Calculated properties

At the DFT-PBE level, orthorhombic AlGaMn2 [Pmmm, orthorhombic] (spins alternating (100) planes) shows an average volume per atom of 14 A^3/atom.
At the PBE+U level, ZnNi4O7 [C2/c] shows an average volume per atom of 12 A^3/atom.
When Yb3SnO (Pm-3m) is measured, the volume is 22.63 Å³/atom (diffraction). At the SevenNet-l3i5 (machine-learned potential) level, Yb3SnO [Pm-3m] shows an average volume per atom of 22 A^3/atom.
At the DFT (LDA) level, monoclinic Al2CoRu [P2_1, monoclinic] (-1.5% biaxial strain in the (100) plane) shows an average volume per atom of 12 A^3/atom.
According to SevenNet-l3i5 (machine-learned potential), rhombohedral CoH3 [R-3c, rhombohedral] has an average volume per atom of 5 A^3/atom.
At the DFT-PBE level, hexagonal TaHfN2 [P-6m2, hexagonal] shows an average volume per atom of 11 A^3/atom.
According to rev-vdW-DF2, CrTaTe4 [P2/m] (spins ferromagnetic) has an average volume per atom of 27 A^3/atom.
At the DFT-PBE level, orthorhombic AgCo [Pmma, orthorhombic] shows an average volume per atom of 15 A^3/atom.